Calculated properties

- cesium rubidium lutetium selenide CsRbLu2Se4 (C2/m): PET-OMat-S (machine-learned potential) (remark: without LO-TO splitting) top optical phonon 166 cm-1
- AuCuSn2 intermetallic (P-3m1): DFT-PBE (remark: without LO-TO splitting) top optical phonon 200 cm-1
- Ca2Ge2Se3Te3 (Cm): PET-OMAD-S (machine-learned potential) (remark: without LO-TO splitting) top optical phonon 209 cm-1
- hafnium zirconium nitride HfZrN2 (P4/mmm): DFT-PBEsol (remark: without LO-TO splitting) top optical phonon 526 cm-1
- AgCuIn4 (I422): DFT-PBEsol (remark: without LO-TO splitting) top optical phonon 192 cm-1
- Fe2PtPd intermetallic (Pmmm): PET-OMat-S (machine-learned potential) (remark: without LO-TO splitting) top optical phonon 255 cm-1
- Cd4S2SeTe (Cm): Stillinger-Weber (force field) (remark: without LO-TO splitting) top optical phonon 360 cm-1
- Ni2GeSi (P21): MACE-MPA-0 (machine-learned potential) (remark: without LO-TO splitting) top optical phonon 339 cm-1
- NiPtGeSi (Pmn21): PET-OMat-S (machine-learned potential) (remark: without LO-TO splitting) top optical phonon 430 cm-1
- titanium chromium antimonide TiCrSb2 (P-3m1): DFT-PBEsol (remark: without LO-TO splitting) top optical phonon 252 cm-1
- Co3Ni (P4/mmm): MACE-MPA-0 (machine-learned potential) (remark: without LO-TO splitting) top optical phonon 236 cm-1
- MgSiO3 (C2/m): rigid-ion Morse (force field) (remark: without LO-TO splitting) top optical phonon 983 cm-1; vs experiment: MgSiO3 (R-3): highest zone-centre phonon = 802 cm⁻¹ (powder, 293 K, Raman spectroscopy)